Computed values

Formula	Space group	Case	measured	Theory	V/N [Å3/atom]
In2GaAlSb4	Cm	-	-	LDA	30.8
TlIn2	P6/mmm	-	-	vdW-DF-cx	27.7
Li2W2O7	P-1	(001) biaxial strain, ε = +1%	unstrained Li2W2O7 (P-1): volume 12.26 Å³/atom (diffraction)	r2SCAN	12.5
SnO2	P3221	-	SnO2 (P42/mnm): volume 11.92 Å³/atom (diffraction)	PBEsol	16.5
InPO4	Pnma	uniaxial [010] strain of -1.2%	unstrained InPO4 (Cmcm): volume 11.75 Å³/atom (diffraction)	PBEsol	12.4
NdPrCo10	Pmmm	-	-	PBE	14.3
W2Re2Se7Te	Pm	uniaxial [100] strain of +3%	-	PBE+D3(BJ)	20.7
ZB InP	-	-	volume 25.27 Å³/atom (diffraction)	PBE	26.8